Task: estimate the vdW-DF-C09 result for WSTe (space group Pm, monoclinic) (remark: doubtful: it includes the strain energy of another functional's geometry).
Answer: E − E(R3m order, 40% unlike pairs) -52.78 meV per atom

Q: What does LDA give for SnZrSr$_{2}$O$_{6}$ (space group I4/m, tetragonal) (+0.8% strain applied along the [001] axis)?
A: The mean atomic volume is 13.2 Å^3/atom.

Q: What does HSE06@PBE give for CdS (space group P6$_{3}$mc, hexagonal) (-1.5% strain applied along the [0001] axis)?
A: The theoretical direct gap E$_{g}$,dir is 2.041 eV.
In experiments on unstrained CdS (sphalerite, F-43m), the band gap is 2.42 eV (298 K).

Q: What does PBE give for ZrTi7N4 (space group Amm2) (-3% uniaxial strain along [001])?
A: The length of lattice vector a is 6.189 Å, the lattice parameter b is 7.051 Å, the length of lattice vector c is 6.965 Å, the density is 5.270 g cm⁻³, the average nearest-neighbor distance ⟨d$_{NN}$⟩ is 2.059 Å and the min. Ti–1NN distance is 1.988 Å.

Q: What does PBEsol0 give for PbZrSr$_{2}$O$_{6}$ (space group Amm2, orthorhombic) (lattice parameters set to Sr$_{2}$ZrTiO$_{6}$ values)?
A: The theoretical energy band gap is 3.57 eV.

Q: What does r2SCAN give for B2 IrAl (space group Pm-3m)?
A: The mean atomic volume is 13.4 Å^3/atom.

Task: estimate the PBE+U result for Cr$_{4}$CoFeO$_{8}$ (space group Imm2, orthorhombic).
Answer: net magnetization 0.07 μB/atom

Task: estimate the r2SCAN result for Ag2NiSn (space group Fm-3m) (remark: doubtful: it includes the strain energy of another functional's geometry).
Answer: formation energy 0.24 eV/atom

Q: What does HSE06 give for ordered Al$_{1.75}$Ga$_{0.25}$NP (space group Pm, monoclinic) (shear strain of +4.5% between the [010] and [001] directions) (remark: doubtful: the step to a band edge, which was taken from another method's bands, may not hold here)?
A: The theoretical direct gap E$_{g}$,dir is 0.410 eV.

Q: What does PBEsol give for ordered Ca$_{0.5}$Sr$_{0.5}$O$_{2}$ (space group I422, tetragonal) ([001] axis strained by +3%, remaining dimensions unchanged)?
A: The E$_{strained}$ − E$_{unstrained}$ is 7.824 meV per atom and the axial stress under uniaxial loading (tensile positive) is 6.632 GPa.

Q: What does MACE-MPA-0+D3(BJ) (machine-learned potential) give for Sb$_{2}$Se$_{3}$ (space group Pnma, orthorhombic)?
A: The mean atomic volume is 27.4 Å^3/atom.
As measured, it has a volume of 26.92 Å³/atom (diffraction).

Q: What does PBEsol give for Ag$_{3}$Fe$_{3}$Sb$_{2}$ (space group P4mm, tetragonal)?
A: The net magnetization is 0.86 μB/atom.

Task: estimate the revPBE result for InCuO (space group Aem2) (-3% uniaxial strain along [100]).
Answer: density of states N(E) averaged over approximately E$_{F}$ ± 0.4 eV 0.187 states/eV per atom, E$_{strained}$ − E$_{unstrained}$ 0.427 meV per atom and axial stress under uniaxial loading (tensile positive) -0.250 GPa

Q: What does PET-MAD-S 1.6+D3(BJ) (machine-learned potential) give for Al$_{5}$BN$_{6}$ (space group R3, rhombohedral) (+1.2% strain applied along the [0001] axis)?
A: The mean atomic volume is 9.5 Å^3/atom.

Q: What does SCAN give for RuPt2Ni (space group P4/mmm) (-3.6% uniaxial strain along [110], other dimensions held)?
A: The density of states N(E) averaged over approximately E$_{F}$ ± 0.2 eV is 1.270 states/eV per atom, the E$_{strained}$ − E$_{unstrained}$ is 33.49 meV per atom and the axial stress under uniaxial loading (tensile positive) is -23.66 GPa.

Task: estimate the r2SCAN result for cubic perovskite TiBaO$_{3}$ ([110] axis strained by +1%, remaining dimensions unchanged).
Answer: E$_{strained}$ − E$_{unstrained}$ 1.360 meV per atom and axial stress under uniaxial loading (tensile positive) 3.373 GPa

Q: What does SevenNet-0+D3(BJ) (machine-learned potential) give for ordered Cs$_{0.5}$K$_{0.5}$Cl (space group R$\bar{3}$m, rhombohedral) ((0001) plane strained biaxially by +1%)?
A: The mean atomic volume is 36.7 Å^3/atom.

Task: estimate the PBEsol result for Al5InN4As2 (space group Cm).
Answer: density of states N(E) averaged over approximately E$_{F}$ ± 0.4 eV 0.049 states/eV per atom

Task: estimate the LDA result for Al$_{4}$CuRu (space group P4/mmm, tetragonal).
Answer: density of states N(E) averaged over approximately E$_{F}$ ± 0.2 eV 0.350 states/eV per atom

Task: estimate the r2SCAN result for MgPt$_{6}$Li (space group P4/mmm, tetragonal).
Answer: formation energy -0.54 eV/atom

Task: estimate the MS2 result for Ru$_{2}$NbTi (space group P4/mmm, tetragonal).
Answer: mean atomic volume 15.0 Å^3/atom

Q: What does PBEsol give for HfCo5NiGe6 (space group Cmm2) (at 15 GPa)?
A: The mean atomic volume is 11.9 Å^3/atom.

Q: What does r²SCAN+SOC give for β-HgS (space group F$\bar{4}$3m, cubic) (remark: doubtful: so small a gap may close between the k-points)?
A: The theoretical energy band gap is 0.04 eV.
In the lab, HgS (F-43m) shows an optical gap of 0.54 eV (film, absorption edge from transmission and reflection).

Q: What does PET-OMat-S (machine-learned potential) give for In$_{2}$AgLiTe$_{4}$ (space group I$\bar{4}$, tetragonal)?
A: The formation energy is -0.47 eV/atom.

Q: What does r2SCAN give for AlScCu$_{2}$O$_{4}$ (space group C2/m, monoclinic)?
A: The mean atomic volume is 11.4 Å^3/atom.

Q: What does SevenNet-0 (machine-learned potential) give for beta-LiVAsO5 (under uniaxial strain of +0.75% in the [100] direction)?
A: The E$_{strained}$ − E$_{unstrained}$ is 0.092 meV per atom and the axial stress under uniaxial loading (tensile positive) is 0.314 GPa.

Task: estimate the PBEsol result for CrPtO$_{2}$ (space group C2/m, monoclinic).
Answer: formation energy -1.39 eV/atom

Task: estimate the GLLB-SC result for a sheet of WMoTe4.
Answer: directionally averaged hole effective mass (harmonic mean) 0.536 mₑ

Q: What does LDA give for Fe$_{3}$LaSi$_{2}$ (space group P6/mmm, hexagonal) (treated as non-magnetic) (remark: doubtful)?
A: The density of states N(E) averaged over approximately E$_{F}$ ± 0.4 eV is 1.446 states/eV per atom.

Task: estimate the optB86b-vdW result for HfTi3Si2Ge2 (space group Pm).
Answer: formation energy -0.68 eV/atom

Task: estimate the LDA result for CdHgTe2 (space group P4/mmm).
Answer: mean atomic volume 26.4 Å^3/atom

Q: What does r2SCAN give for AlV$_{2}$C MAX phase (+1% strain applied along the [0001] axis)?
A: The mean lateral strain ε$_{lat}$ is -0.237 %.